Formula; Space group; Case; Method; Remark; Result; measured
Ga7N3As3Sb; Imm2; -; PET-OMAD-S (machine-learned potential); -; formation energy from the elements -0.12 eV per atom; -
Sc2Ge2Te7; C2/m; -; DFT-r2SCAN; -; "crystallographic density Dx 4.860 g/cc; average distance from each atom to its closest neighbor 2.670 Å; cell parameter a 9.717 Å; unit-cell edge length b 12.00 Å; length of lattice vector c 6.757 Å; β (conventional cell) 101.9 degrees"; -
Ge3Bi2Te6; R3m; at 6 GPa; rVV10; -; calculated bandgap energy 0.00 eV; Ge3Bi2Te6 (R-3m) at ambient pressure: band gap = 0.24 eV (0 K)
TaW3Si8; C2/m; +1.2% [001]/[010] shear strain; DFT-PBEsol; -; "density of electronic states g(E) within roughly 0.4 eV on either side of the Fermi level 0.214 states/eV per atom; energy difference ΔE with respect to the unstrained lattice 1.151 meV atom⁻¹; shear stress τ 2.232 GPa"; -
C12H12N2Te2; P-1; -1.2% uniaxial strain along [001]; HSE06+D3(BJ); -; "calculated smallest valence-to-conduction band gap at the same k-point 2.152 eV; orientationally averaged effective hole mass (harmonic average) 1.271 m0"; -
gamma-GeTe; -; at 4 GPa; rev-vdW-DF2; -; "energy at which optical absorption first reaches 10 per micrometre 0.421 eV; reflectance (589 nm) 81.35 %; index of refraction at 193 nm 1.728; k at 193 nm 2.209"; GeTe (R3m) at ambient pressure: refractive index = 6
Rb3KBe2Pb2; Pm; -; DFT-r2SCAN; -; average of the 2 shortest interatomic distances from the Be site 2.420 Å; -
InGaSe2; P3m1; -; DFT-r2SCAN; -; calculated bandgap energy 0.95 eV; -
Zn3S2Se; P-4m2; -; DFT-r2SCAN; -; "energy at which optical absorption first reaches 10 per micrometre 3.677 eV; reflectance (589 nm) 19.84 %; index of refraction at 589 nm 2.606; k at 589 nm 0.000; index of refraction at 193 nm 2.759; k at 193 nm 2.539"; -
C4H8N2Te4; C2/m; -; HSE06+D3(BJ); -; formation energy from the elements 0.19 eV per atom; -
TaGe; P213; -; MVS; -; calculated bandgap energy 0.00 eV; -
TiNbO4; C2/m; -; DFT-r2SCAN; -; cell volume per atom 12.7 Å³ per atom; -
C18H16Cl2N4O2S2; P-1; -; MACE-MPA-0+D3(BJ) (machine-learned potential); doubtful: it relaxed to a cell whose proportions differ from the given one's by over 8%; cell volume per atom 11.4 Å³ per atom; volume = 11.07 Å³/atom (300 K, diffraction)
γ-Si3N4; -; -; DFT-PBEsol; -; "energy at which optical absorption first reaches 10 per micrometre 5.692 eV; reflectance (589 nm) 16.62 %; index of refraction at 589 nm 2.376; k at 589 nm 0.000; index of refraction at 193 nm 3.129; k at 193 nm 0.405"; Si3N4 (phase not stated): refractive index = 2 (at 500 nm)
Ni5CuGa4; P4/mmm; -; PET-OMat-S (machine-learned potential); -; cell volume per atom 12.1 Å³ per atom; -
GeC; P6_3/mmc; -1.2% [0001] uniaxial strain; vdW-DF2; -; cell volume per atom 18.3 Å³ per atom; -